{"formula": "SbS2ClF6", "sg": "P1, #1", "xc": "rev-vdW-DF2", "volume [Å³/atom]": 18.9}
{"formula": "YNi2Sn2", "sg": "I4/mmm, #139", "xc": "r2SCAN", "density [g/cm³]": 7.54, "energy above competing phases [meV/atom]": 75, "cohesive energy [eV/atom]": 4.43, "states at Fermi level [per eV per atom]": 0.64}
{"formula": "Na2Co2Si2O7", "sg": "C2, #5", "xc": "r2SCAN", "computed band gap [eV]": 2.17}
{"formula": "RbAlSb2", "sg": "Cc, #9", "xc": "r²SCAN+rVV10", "volume [Å³/atom]": 35.3}
{"formula": "KVCl3", "sg": "P63/mmc, #194", "xc": "r2SCAN", "volume [Å³/atom]": 24.8}
{"formula": "B-vanadium pentoxide", "xc": "r2SCAN", "density [g/cm³]": 4.23, "cohesive energy [eV/atom]": 5.79, "experiment": "V2O5 (Pmmn): cohesive energy 5.6292 eV per atom (0 K); V2O5 (rhombic, Pmmn): density 3.357 g/cm³ (291 K)"}
{"formula": "TiVMoMn", "sg": "F-43m", "xc": "PBE", "density [g/cm³]": 7.50, "cohesive energy [eV/atom]": 5.34, "states at Fermi level [per eV per atom]": 0.88}
{"formula": "Li4H(NH2)3", "sg": "C2, #5", "xc": "HSE06", "formation energy [eV/atom]": -0.51}
{"formula": "CaPdAl2", "sg": "Cmcm, #63", "case": "element: H", "xc": "r2SCAN", "mean binding energy of H in the voids [eV per atom]": 0.26, "swelling on filling with H [%]": 2.4, "H atoms taken up per formula unit": 1, "energy above rivals once filled with H [meV per atom]": 107, "size of the change of volume for each H atom added [Å³]": 1.9}
{"formula": "RbMgSb", "sg": "P-6m2, #187", "xc": "r²SCAN+rVV10", "net magnetic moment [μB/atom]": 0.00}
{"formula": "HfAuIn", "sg": "P63/mmc", "xc": "r2SCAN", "computed band gap [eV]": 0.00}
{"formula": "CdAl2GeN4", "sg": "Cmc21", "xc": "r2SCAN", "net magnetic moment [μB/atom]": 0.00}
{"formula": "K3TaSe6", "sg": "P-42m, #111", "xc": "PET-MAD, harmonic (on a structure that the potential relaxed and DFT didn't)", "lowest optical phonon at Γ (negative if imaginary) by a learned potential [cm⁻¹]": -37, "highest phonon at Γ without the LO shift by a learned potential [cm⁻¹]": 289, "lowest phonon among the waves that double the cell (negative if imaginary) by a learned potential [cm⁻¹]": -33, "most imaginary phonon (negative, or 0 if there is none) by a learned potential [cm⁻¹]": -37, "top of the phonon spectrum by a learned potential [cm⁻¹]": 293}
{"formula": "TlBi3O4Br2", "sg": "P4/mmm, #123", "xc": "HSE06", "computed least direct gap [eV]": 2.66}
{"formula": "ScMgB", "sg": "P63/mmc, #194", "xc": "r2SCAN", "formation energy [eV/atom]": -0.45}
{"formula": "AgSrTeF", "sg": "P4/nmm, #129", "xc": "HSE06", "computed least direct gap [eV]": 2.30}
{"formula": "hexagonal rubidium antimonide", "sg": "P63/mmc, #194", "xc": "HSE06", "computed least direct gap [eV]": 0.77, "experiment": "Rb3Sb (cubic, Li3Bi type, Fm-3m): band gap 1.0 eV (p-type)"}
{"formula": "Li2Mn2Hg13O3", "sg": "C2/m, #12", "xc": "r2SCAN", "density [g/cm³]": 11.38, "energy above competing phases [meV/atom]": 40, "cohesive energy [eV/atom]": 1.86, "states at Fermi level [per eV per atom]": 0.26}
{"formula": "TlSe-type indium monotelluride", "xc": "PBE", "volume [Å³/atom]": 33.6, "experiment": "InTe (Fm-3m): volume 29.22 Å³/atom (diffraction)"}
{"formula": "NaNiRuO4", "sg": "P2/c", "xc": "r²SCAN+U", "density [g/cm³]": 4.83, "energy above competing phases [meV/atom]": 47}
{"formula": "TaSeS", "sg": "P63mc, #186", "xc": "r²SCAN+rVV10", "net magnetic moment [μB/atom]": 0.00}
{"formula": "CsLaCd2S4", "sg": "R-3m, #166", "xc": "r²SCAN+rVV10", "net magnetic moment [μB/atom]": 0.00}
{"formula": "Ir2Zn2In", "sg": "I4/mmm, #139", "xc": "r2SCAN", "formation energy [eV/atom]": -0.23}
{"formula": "CaMgNi6C2", "sg": "Fm-3m, #225", "xc": "PBE", "density [g/cm³]": 6.23, "energy above competing phases [meV/atom]": 70, "cohesive energy [eV/atom]": 4.83, "states at Fermi level [per eV per atom]": 1.14}
{"formula": "Cs2ThBr6", "sg": "Fm-3m", "xc": "r2SCAN", "computed band gap [eV]": 4.48}
{"formula": "AgHgSI", "sg": "P212121, #19", "xc": "HSE06", "computed band gap [eV]": 2.28}
{"formula": "Ru2Ir3Be4Si", "sg": "R-3m, #166", "xc": "r2SCAN", "density [g/cm³]": 12.59, "cohesive energy [eV/atom]": 5.95, "states at Fermi level [per eV per atom]": 0.62}
{"formula": "LaRuI", "sg": "P-3m1", "xc": "vdW-DF-cx", "net magnetic moment [μB/atom]": 0.00}
{"formula": "Ag17Te2", "sg": "P-1", "xc": "r²SCAN+rVV10", "volume [Å³/atom]": 19.2}
{"formula": "CuAl2-type iron digermanide", "case": "compare: elements", "xc": "LDA", "volume in LDA [Å³ per atom]": 13.34, "formation energy in LDA [eV per atom]": -0.128, "largest moment on an atom in LDA [μB]": 1.15}
{"formula": "CsAlF4 (cesium tetrafluoroaluminate)", "sg": "C2/c, #15", "xc": "r2SCAN", "net magnetic moment [μB/atom]": 0.00}
{"formula": "CePtIn", "sg": "Pnma, #62", "xc": "PBE", "volume [Å³/atom]": 23.2}